Computed values

## gray As in R-3m
DFT (LDA) results
volume: 20.4 Å³/atom
experimental value: volume = 21.52 Å³/atom (299 K, diffraction)

## β-sodium disulfide, under biaxial strain of +3% in the (11-20) plane
DFT-PBEsol results
strain normal to the (11-20) plane: -1.866 %

## TaHf2ScO8 in I-4
DFT (r2SCAN) results
volume: 10.9 Å³/atom

## SnZrS2Se2, isolated sheet, uniaxially strained by -1% along a shortest lattice vector
DFT-PBE results
theoretical band gap: 0.00 eV

## HfPbO2S in P4/mmm, under 3 GPa pressure
DFT (r2SCAN) results
mean electron effective mass: 0.19 m_e

## CuV2O6 in P-1, -1.5% biaxial strain in the (010) plane
DFT-PBEsol results
volume: 11.6 Å³/atom

## PbSnCs2Cl3Br3 in Pm, under 3 GPa pressure
PBE+D3(BJ) results
theoretical smallest direct gap: 1.157 eV

## SnInPBr in R3m
rVV10 results
formation energy: -0.39 eV/atom

## ordered Ta0.5Nb0.5N in P-6m2
PBE+rVV10L results
density of states within about 0.2 eV of the Fermi level: 0.192 states/eV per atom
mean Fermi velocity: 4.334 10⁵ m/s

## BaSrNb2O6 in P4/mmm, at 20 GPa
MS2 results
density of states within about 0.2 eV of the Fermi level: 0.229 states/eV per atom

## Cd2ZnTe3 in Cmc21
DFT-PBE results
mean electron effective mass: 0.06 m_e

## SnSi5C6 in R3
GFN1-xTB (tight binding) results
theoretical band gap: 2.82 eV

## MgMnSb2 in P4/nmm
PET-OMat-S (machine-learned potential) results
lowest optical phonon at the zone centre (negative if imaginary): -53.53 cm⁻¹

## WSO6 in P6/mmm
PET-OMat-S (machine-learned potential) results
volume: 13.2 Å³/atom

## Mo3VC2 in Pc
PET-OMAD-S (machine-learned potential) results
shear modulus (Hill average): 135.9 GPa
Young's modulus (Hill average): 349.2 GPa
Poisson's ratio (Hill average): 0.285
longitudinal speed of sound in a polycrystal: 7.286 km/s
transverse speed of sound in a polycrystal: 3.998 km/s
elastic Debye temperature: 582.7 K

## ordered In0.5Al0.5Sb in F-43m
PET-MAD-S 1.6 (machine-learned potential) results
volume: 32.1 Å³/atom

## V2LiNa3O7 in C2221
PBE+U results
net magnetic moment: 0.00 μB/atom

## ReMo2WS8 in Pmm2, -1.2% [010] uniaxial strain
rev-vdW-DF2 results
volume: 17.6 Å³/atom

## ordered Hg0.5Zn0.5S in P63mc, under 1.5 GPa pressure
DFT (r2SCAN) results
mean electron effective mass: 0.11 m_e

## NaNO3 in R32, +2.25% shear strain between [1-100] and [0001]
GLLB-SC results
theoretical band gap: 5.45 eV

## InBAs2 in R3m
rSCAN results
remark: doubtful: it includes the strain energy of another functional's geometry
formation energy: 0.17 eV/atom

## ordered Ga0.625Al0.375S in P3m1
PET-OMat-S+D3(BJ) (machine-learned potential) results
elastic constant C44: 11.37 GPa
Poisson's ratio (Hill average): 0.243

## In8RhLa2 in P4/mmm
PET-OMat-S (machine-learned potential) results
volume: 25.7 Å³/atom
experimental value: volume = 24.77 Å³/atom (293 K, diffraction)

## HfO2 in P42/nmc, +1% biaxial strain in the (001) plane
GW (G0W0 from PBE) results
theoretical band gap: 5.91 eV
experimental value: unstrained HfO2 (monoclinic, P21/c): band gap = 5.7 eV